Calculated properties

When Rb₂PdF₃Cl (Amm2) (+2.25% shear strain between [001] and [010]) is calculated with ωB97X, the computed band gap is 9.00 eV. In the lab, unstrained CaO (Fm-3m) shows an optical gap of 6.9 eV (at an unstated temperature). When CaO (calcium oxide) (P6₃/mmc) (+1.5% biaxial strain in the (0001) plane) is calculated with WC, the computed band gap is 3.03 eV. We ran DD-RSH-CAM on LiSb₃O₄F₂ (Amm2) and found that its computed band gap is 4.54 eV. Experimentally, unstrained BeSe (F-43m) has a band gap of 4.2 eV. When zinc-blende beryllium selenide (+1.5% shear strain between [001] and [110]) is calculated with DD-RSH-CAM, the computed band gap is 3.87 eV. When BeSn₄SSe₄ (R3m) (on the lattice of BeZn4SSe4) is calculated with r2SCAN+SOC, the computed band gap is 0.00 eV. When Nb2WMo (Pmmm) is calculated with HSE, the computed band gap is 0.00 eV. We ran LDA on Ag₃LuBr₆ (R3) and found that its computed band gap is 1.66 eV. When LuCoZn (Imma) (on the lattice of ScCoZn) is calculated with r²SCAN, the computed band gap is 0.00 eV. When AlSeCl₇ (P1) (at 8 GPa) is calculated with HSE06+D3(BJ), the computed band gap is 3.93 eV. We ran mBEEF on CdZn₂SSe₂ (I4̄m2) (on the lattice of MgZn2SSe2) and found that its computed band gap is 1.91 eV. When Li₂SnMg₂Te₄ (C2/m) is calculated with Hartree-Fock, the computed band gap is 5.87 eV. We ran optB86b-vdW on Be₃ZnSe₄ (Amm2) and found that its computed band gap is 2.45 eV.